| Crystal | Symmetry | System | lab value | Functional | Remark | Result |
|---|---|---|---|---|---|---|
| WSe3 | #204 | biaxially strained by -1% in the (001) plane | - | PBEsol | - | elastic strain energy 2.845 meV per atom; avg. in-plane stress (+ = tension) -2.229 GPa |
| Sc2CF2 | #166 | biaxially strained by +0.75% in the (0001) plane | - | PET-MAD-S 1.6+D3(BJ) (machine-learned potential) | without LO-TO splitting | top zone-centre optical mode 674 cm-1 |
| YZrSn | #129 | - | - | PBEsol | - | K0 79 GPa |
| CsAgPbF6 | #149 | - | - | SevenNet-0 (machine-learned potential) | - | volume 24 Å^3/atom |
| In4Al3GaO12 | P-1 | - | - | PBEsol | - | Debye temperature ΘD from the average sound velocity 600.5 K |
| Cl | #14 | - | Cl (Cmce): highest zone-centre phonon 540 cm⁻¹ (15 K, Raman spectroscopy) | r2SCAN+D3(BJ) | without LO-TO splitting | top zone-centre optical mode 489 cm-1 |
| K2Cd2OSe2 | C2/m | -1.5% biaxial strain in the (010) plane | - | HSE06 | - | volume 25 Å^3/atom |
| KLiMgTe2 | #119 | - | - | PET-MAD-S 1.6+D3(BJ) (machine-learned potential) | without LO-TO splitting | top zone-centre optical mode 322 cm-1 |
| Ba3MgO4 | #65 | - | - | r2SCAN | doubtful | directionally averaged hole effective mass (harmonic mean) 0.857 m_0 |
| NaLiS | #216 | - | - | r2SCAN | - | volume 19 Å^3/atom |
| NbMo2CN2 | #38 | - | - | SevenNet-0 (machine-learned potential) | - | K0 316 GPa |
| ZrMo2O8 | #12 | shear strain of +3.38% between the [100] and [010] directions | - | LDA | - | computed min. direct gap 3.012 eV |
| Zr2W3N5 | #187 | - | - | PBEsol | - | electron-phonon resistivity at 300 K 53 μΩ cm |
| Cd2ScGe | #123 | keeping the Mg2ScGe lattice | - | MS0 | - | average DOS within approximately ±0.2 eV of the Fermi level 0.348 states/eV per atom |
| Cd3ZnS3Te | #156 | - | - | Stillinger-Weber (force field) | - | second-order elastic constant C44 28.70 GPa; polycrystalline Poisson's ratio ν (Hill average) 0.295; speed of sound (longitudinal, polycrystalline) 4.714 km s⁻¹; transverse wave speed cT in a polycrystalline solid 2.542 km s⁻¹; Debye temperature ΘD from the average sound velocity 287.6 K |
| AlB2-type TaB2 | #191 | - | band gap 0 eV (metallic, no gap) | HISS+SOC | - | computed energy band gap 0.0 eV |
| Sc4BiSb3Te4 | #107 | - | - | PBEsol | - | min. optical phonon freq. at Γ (imag. as negative) 43.63 cm-1 |
| α′-Ag3In | Pm-3m | +0.5% uniaxial strain along [111] | unstrained Ag3In (Pm-3m): volume 17.79 Å³/atom (diffraction) | HISS | doubtful: the k-mesh, or the interpolation on it, may be too coarse | volume 19 Å^3/atom |
| TiMnNiAl | #216 | - | - | RPA@PBEsol | doubtful: it includes the strain energy of another functional's geometry | enthalpy of formation -0.4 eV per atom |
| NiPt5Fe2 | I4/mmm | - | - | r2SCAN | - | a 5.480 Å; c 7.556 Å; crystal density 16.77 g/cm^3; mean nearest-neighbor separation 2.706 Å |
| LaAuSn | #186 | +2% biaxial (0001) strain at constant perpendicular cell length | - | PET-OMat-S (machine-learned potential) | - | min. optical phonon freq. at Γ (imag. as negative) 48.47 cm-1 |
| CrAl4 | Im-3m | - | CrAl4 (ε): formation enthalpy -85.9 kJ/mol | HSE06 | - | enthalpy of formation 0.1 eV per atom |
| TiRhCu | #15 | biaxially strained by +3% in the (010) plane | - | r2SCAN | - | min. optical phonon freq. at Γ (imag. as negative) 42.62 cm-1 |
| CoNbO3 | #148 | - | - | r2SCAN+rVV10 | not the ground state | enthalpy of formation -2.1 eV per atom |